Computed values

Q: What does HSE06+D3 give for rhombohedral antimony telluride?
A: The formation energy per atom is -0.13 eV atom⁻¹.
When it is measured, the formation enthalpy is -56.5 kJ/mol, or -0.117 eV/atom (rhombohedral, 298 K).

Q: What does DFT (PBEsol) give for LiSAF (LiSAF)?
A: The formation energy per atom is -3.59 eV atom⁻¹.

Task: estimate the BLYP result for scheelite hafnium germanate.
Answer: formation energy per atom -2.58 eV atom⁻¹

Task: estimate the rVV10 result for β-magnesium molybdate.
Answer: formation energy per atom -2.50 eV atom⁻¹
Measurements on MgMoO4 (C2/m) find a formation enthalpy of -1400.8 kJ/mol (298 K).

Task: estimate the r2SCAN+D3 result for rhombohedral praseodymium aluminate.
Answer: formation energy per atom -3.61 eV atom⁻¹

Task: estimate the r2SCAN meta-GGA result for cobalt triantimonide (space group Im3̄, no. 204).
Answer: formation energy per atom -0.14 eV atom⁻¹
When CoSb3 (Im-3) is measured, the formation enthalpy is -66 kJ/mol (298 K, thermochemical tables).

Task: estimate the DFT (PBE) result for Ba6Al4(B6O13)(B6O14)(BO3)2 (space group P-1).
Answer: formation energy per atom -2.75 eV atom⁻¹

Q: What does PBE+D3 give for CeSn3 (space group Pm-3m)?
A: The formation energy per atom is -0.58 eV atom⁻¹.
As measured, it has a formation enthalpy of -49.08 kcal/mol (AuCu3 type, 298 K, DTA).

Task: estimate the r2SCAN+D4 result for rutile chromium dioxide (space group P4₂/mnm, no. 136).
Answer: formation energy per atom -2.25 eV atom⁻¹
As measured, it has a formation enthalpy of -590 kJ/mol (298 K).

Q: What does r2SCAN+D4 give for SbSeI (space group Pnma)?
A: The formation energy per atom is -0.36 eV atom⁻¹.
Experimentally, it has a formation enthalpy of -22.3 kcal/mol (vapour pressure measurement).

Task: estimate the r2SCANh result for ilmenite-type manganese titanate.
Answer: formation energy per atom -2.90 eV atom⁻¹
Experimentally, it has a formation enthalpy of -1355.6 kJ/mol (298 K).

Q: What does MS2 give for BaSn₅ intermetallic (space group P6/mmm, no. 191)?
A: The formation energy per atom is -0.35 eV atom⁻¹.

Q: What does HSE06 hybrid DFT give for L12 trinickel aluminide?
A: The formation energy per atom is -0.46 eV atom⁻¹.
Experimentally, Ni3Al (Pm-3m) has a formation enthalpy of -153 kJ/mol (298 K, Knudsen effusion mass spectrometry).

Q: What does r2SCAN+D4 give for 1T-germanium diiodide?
A: The formation energy per atom is -0.31 eV atom⁻¹.
Measurements on it find a formation enthalpy of -92 kJ/mol, or -0.318 eV/atom (298 K).

Task: estimate the revPBE result for CaCuP₂O₇ (space group P2₁/c, no. 14).
Answer: formation energy per atom -2.03 eV atom⁻¹

Q: What does MS2 give for Tm2CdS4 (space group Fd-3m)?
A: The formation energy per atom is -1.78 eV atom⁻¹.

Q: What does r2SCANh give for AlB2-type terbium diboride?
A: The formation energy per atom is -0.61 eV atom⁻¹.

Q: What does vdW-DF-cx give for cobalt phosphorus trisulfide (space group C2/m, no. 12)?
A: The formation energy per atom is -0.30 eV atom⁻¹.

Task: estimate the r2SCAN meta-GGA result for sulvanite Cu₃VS₄ (space group P4̄3m, no. 215).
Answer: formation energy per atom -0.72 eV atom⁻¹

Task: estimate the DFT-LDA result for double perovskite Ca₂AlTaO₆.
Answer: formation energy per atom -3.47 eV atom⁻¹

Q: What does vdW-DF3-opt2 give for tantalum aluminum carbide (Ta₄AlC₃) (space group P6₃/mmc, no. 194)?
A: The formation energy per atom is -0.64 eV atom⁻¹.

Task: estimate the revTPSS result for B2 YAg.
Answer: formation energy per atom -0.31 eV atom⁻¹
In the lab, YAg (Pm-3m) shows a formation enthalpy of -53.6 kJ/mol.

Q: What does r2SCAN+D3 give for CsHoZnTe3 (space group Cmcm)?
A: The formation energy per atom is -1.30 eV atom⁻¹.

Q: What does DFT (PBEsol) give for palladium ditelluride (space group P3̄m1, no. 164)?
A: The formation energy per atom is -0.37 eV atom⁻¹.
Measurements on it find a formation enthalpy of -75.75 kJ/mol (298.15 K, solution calorimetry).

Q: What does RPA give for C15 ScAl₂ (space group Fd3̄m, no. 227) (on the r2SCAN structure)?
A: The formation energy per atom is -0.50 eV atom⁻¹.
Experiment gives it a formation enthalpy of -141.6 kJ/mol (reaction calorimetry).

Task: estimate the BEEF-vdW, with its ensemble's spread result for SrB4O7 (space group Pmn21).
Answer: formation energy per atom -2.58 eV atom⁻¹
In experiments on SrB4O7 (Pmn21), the formation enthalpy is -3332.6 kJ/mol, or -2.8783 eV/atom (orthorhombic, 298 K).

Q: What does rev-vdW-DF2 give for AlB2-type manganese diboride?
A: The formation energy per atom is -0.31 eV atom⁻¹.
Experimentally, it has a formation enthalpy of -94.1 kJ/mol (hexagonal, 298.15 K).

Q: What does RPA give for tungsten tetrachloride (space group C2/m, no. 12) (on the r2SCAN+rVV10 structure)?
A: The formation energy per atom is -0.93 eV atom⁻¹.
Experimentally, it has a formation enthalpy of -443.1 kJ/mol, or -0.9185 eV/atom (298 K).

Task: estimate the r2SCAN+rVV10 result for tantalum pentachloride (space group C2/m, no. 12).
Answer: formation energy per atom -1.65 eV atom⁻¹
When TaCl5 (C2/m) is measured, the formation enthalpy is -858 kJ/mol, or -1.48 eV/atom (monoclinic).

Q: What does DFT (PBE) give for thorium oxysulfide (space group P4/nmm, no. 129)?
A: The formation energy per atom is -3.03 eV atom⁻¹.

Q: What does rev-vdW-DF2 give for antifluorite magnesium plumbide?
A: The formation energy per atom is -0.09 eV atom⁻¹.
As measured, it has a formation enthalpy of -12.5 kcal/mol (298 K).

Q: What does HSEsol give for chromium(III) fluoride (space group R3̄c, no. 167)?
A: The formation energy per atom is -3.07 eV atom⁻¹.
Measurements on it find a formation enthalpy of -1159 kJ/mol (298 K).